At the PET-OMat-S (machine-learned potential) level, monoclinic ordered Zr0.25Ti0.75Si (#6) shows a volume of 15.7 Å³/atom. At the LDA level, cubic Ag1 Cu1 Ni1 Sn1 (#216) shows a volume of 14.5 Å³/atom. At the r2SCAN+rVV10 level, trigonal La1 O3 Sc1 (#156) shows a mean electron mass of 1.02 m_e. At the PBE level, HoMnRh (Pnma) shows a volume of 19.0 Å³/atom. At the PBE level, tetragonal Hf2 O6 Pb1 Sr1 (#123) shows a computed band gap of 3.33 eV. At the r2SCAN+rVV10 level, epsilon-TaN (#189) (+1.5% (10-10) biaxial strain, out-of-plane dimension fixed) shows a computed band gap of 0.00 eV. As measured, unstrained TaN (ε, hexagonal, P-62m) has a band gap of 0 eV (a metal, no gap). According to optB88-vdW, tetragonal As1 Br1 Na1 Y1 (#123) ((001) biaxial strain, ε = -2%) has a lowest optical phonon at the zone centre (negative if imaginary) of 64.41 cm⁻¹. At the PET-OMat-S (machine-learned potential) level, 15R-ZnS (R3m) shows a volume of 20.2 Å³/atom. Experimentally, it has a volume of 19.85 Å³/atom (15-layer polytype, diffraction). At the r2SCAN+rVV10 level, hexagonal Cr1 Ge3 La1 (#194) ((0001) biaxial strain, ε = -3%) (remark: doubtful) shows a volume of 18.4 Å³/atom. Measurements on unstrained Cr1 Ge3 La1 (P63/mmc) find a volume of 19.20 Å³/atom (295 K, diffraction). At the WC level, w-BAs ((0001) biaxial strain, ε = +1%) shows a computed smallest direct gap of 1.905 eV. In experiments on unstrained BAs (F-43m), the smallest direct gap is 4.12 eV (298 K, ellipsometry). According to PBEsol, rhombohedral Se1 Te1 Zr1 (#160) (remark: doubtful) has a density of states within about 0.2 eV of the Fermi level of 0.343 states/eV per atom. According to PBE, hexagonal Co1 Ge2 Mn2 Ni1 (#187) has a density of states within about 0.2 eV of the Fermi level of 0.741 states/eV per atom, a spin polarisation near the Fermi level of -17.99 % and a largest spin moment on one atom of 2.597 μB. At the PBE+D3(BJ) level, B2NP (P-6m2) shows a mean electron mass of 0.11 m_e. According to PBE, an ultrathin sheet of Mo1 Te2 has a mean in-plane Young's modulus of the sheet of 78.28 N/m. According to vdW-DF-cx, Ge2C (I-4m2) has a volume of 15.5 Å³/atom. According to rVV10, tetragonal Ge2 Mg1 O4 Sn1 (#99) has a volume of 16.1 Å³/atom. At the revPBE level, cubic ordered Si0.625Ge0.375 (#215) ((111) biaxial strain, ε = +2.4%) shows a hole mass (harmonic mean over directions) of 0.154 m_e. According to optB88-vdW, orthorhombic Al3 Cu2 Pt1 (#42) (remark: doubtful: it includes the strain energy of another functional's geometry) has an energy of formation of -0.30 eV/atom. At the PET-OMAD-S (machine-learned potential) level, an ultrathin sheet of O5 V2 (biaxial in-plane strain ε = +1.5%) shows an energy relative to the unstrained cell of 3.753 meV/atom and a mean in-plane stress, positive in tension of 2.495 N/m. At the PBE level, CuGaSi (F-43m) (remark: without LO-TO splitting) shows a top optical phonon of 264 cm-1. According to r²SCAN, trigonal Ag2 Al1 O4 Sc1 (#164) has an elastic constant C13 of 79.86 GPa, an elastic constant C33 of 428.5 GPa, an elastic constant C44 of 13.37 GPa and a Poisson's ratio (Hill average) of 0.361. At the optB88-vdW level, ZrRu3B2 (P6/mmm) shows a density of states within about 0.2 eV of the Fermi level of 0.836 states/eV per atom. At the rev-vdW-DF2 level, hexagonal Re1 Te4 W1 (#187) shows a lowest optical phonon at the zone centre (negative if imaginary) of 23.38 cm⁻¹. At the PBEsol level, CsPbI3 (P4/mbm) (-4.5% biaxial strain in the (001) plane) shows a lattice constant a of 8.204 Å, a lattice constant c of 6.498 Å, a density of 5.473 g/cm³, a mean distance to the nearest neighbour of 3.241 Å, a shortest distance from Pb to its first shell of neighbours of 3.058 Å and a longest distance from Pb to its first shell of neighbours of 3.249 Å. Experimentally, unstrained CsPbI3 (β, tetragonal perovskite, P4/mbm) has a = 8.827, c = 6.299 Å (high-temperature phase). At the vdW-DF-C09 level, trigonal Bi4 Sn1 Te7 (#164) ((0001) biaxial strain, ε = +1.2%) shows a computed band gap of 0.29 eV. At the PBE level, rhombohedral Hf1 O3 Zn1 (#161) shows a mean electron mass of 0.40 m_e. According to LDA (VWN), cubic Co2 Mo1 (#227) has a net moment of 0.21 μB/atom. At the PBEsol level, orthorhombic Al2 As1 Ga2 P3 (#38) (under +5.4% shear between [001] and [010]) shows a lowest optical phonon at the zone centre (negative if imaginary) of 65.75 cm⁻¹. According to PBE+D3(BJ), monoclinic ordered Hf0.5Zr0.5Cl4 (#3) ((001) biaxial strain, ε = +1.5%) has a computed band gap of 3.62 eV. At the PBE level, rhombohedral ordered Sr0.5Ca0.5O (#166) (uniaxially strained by +1.2% along [0001]) shows a mean electron mass of 0.55 m_e. According to PBE, orthorhombic Si6 Ta2 V1 (#21) ((001) biaxial strain, ε = -1.5%) has a longest distance from Si to its first shell of neighbours of 2.807 Å and a strain normal to the (001) plane of 0.567 %. According to PBE0@PBE, triclinic Ge1 K1 Li3 O4 (#2) ((001) biaxial strain, ε = -0.5%) has a computed band gap of 6.23 eV.